crystal & space group & system & experimental value & method & remark & mean atomic volume [Å³ per atom] \\
\hline
tetragonal SnZnO2 & P4mm, no. 99 & at 1 GPa & - & PBE+D3(BJ) & - & 16 \\
antifluorite dilithium telluride & - & - & volume 22.93 Å³/atom (diffraction) & PBE & - & 23 \\
stannite-type copper zinc tin sulfide & - & - & Cu2ZnSnS4 (I-4): volume 20.02 Å³/atom (293 K, diffraction) & PBE & - & 20 \\
tetragonal LaPd2Sb2 & P4/nmm, no. 129 & - & - & PBEsol & - & 22 \\
rhombohedral Ba2OS & R-3m, no. 166 & +2% biaxial strain in the (0001) plane & - & PBE+D3(BJ) & - & 28 \\
hexagonal SbTaC2 & P6_3mc, no. 186 & - & - & PBEsol & doubtful: it relaxed to a cell whose proportions differ from the given one's by over 8% & 18 \\
tetragonal KNaLi2Se2 & P4mm, no. 99 & +2% biaxial strain in the (001) plane & - & PBE & - & 23 \\
rhombohedral Sb2Se2Te & R-3m, no. 166 & -1% uniaxial strain along [1-100] & unstrained Sb2Se2Te (R3m): volume 28.79 Å³/atom (diffraction) & PBE+D3(BJ) & - & 28 \\
LiNbO3-type lithium metatantalate & - & +1.6% uniaxial strain along [0001] & unstrained LiTaO3 (R3c): volume 10.56 Å³/atom (diffraction) & PBE & - & 11 \\
monoclinic Mo4S3Te5 & Cm, no. 8 & - & - & r2SCAN+rVV10 & - & 23 \\
Ba3HfPb2O9 & P4/mmm & - & - & r2SCAN & - & 15 \\
tetragonal FePd6Au & P4/mmm, no. 123 & - & - & EAM (force field) & - & 15 \\
orthorhombic W3MoO12 & Pmm2, no. 25 & -4.5% biaxial strain in the (001) plane & - & PBEsol & - & 14 \\
trigonal Cd5HgSe6 & P-3m1, no. 164 & at 2 GPa & - & LDA & - & 21 \\
Pt3S2Se4 & Cm & - & - & GFN1-xTB (tight binding) & doubtful: it relaxed to a cell whose proportions differ from the given one's by over 8% & 19 \\
Nb2CN & P3m1 & -2% uniaxial strain along [1-100] & - & PET-OMat-S (machine-learned potential) & - & 14 \\
trigonal Ge2Ga2Te5 & P-3m1, no. 164 & - & - & rev-vdW-DF2 & - & 27 \\
orthorhombic Ni4GeSi3 & Amm2, no. 38 & +0.75% biaxial strain in the (001) plane & - & r2SCAN & - & 12 \\
cubic LiMg2Ga & Fm-3m, no. 225 & - & volume 17.72 Å³/atom (diffraction) & PBE & - & 19 \\
cubic LiPF4 & P-43m, no. 215 & - & - & rSCAN & - & 13 \\
trigonal AlSb2PTe5 & P3m1, no. 156 & - & - & rev-vdW-DF2 & - & 29 \\
cubic perovskite cesium lead trichloride & - & - & volume 35.22 Å³/atom (diffraction) & LDA & - & 34 \\
wurtzite cadmium(II) selenide & P6_3mc, no. 186 & - & volume 28.05 Å³/atom (diffraction) & PBE+D3(BJ) & - & 29 \\
tetragonal Sr2TaSnO6 & P4/mmm, no. 123 & at 5 GPa & - & PBEsol & - & 13 \\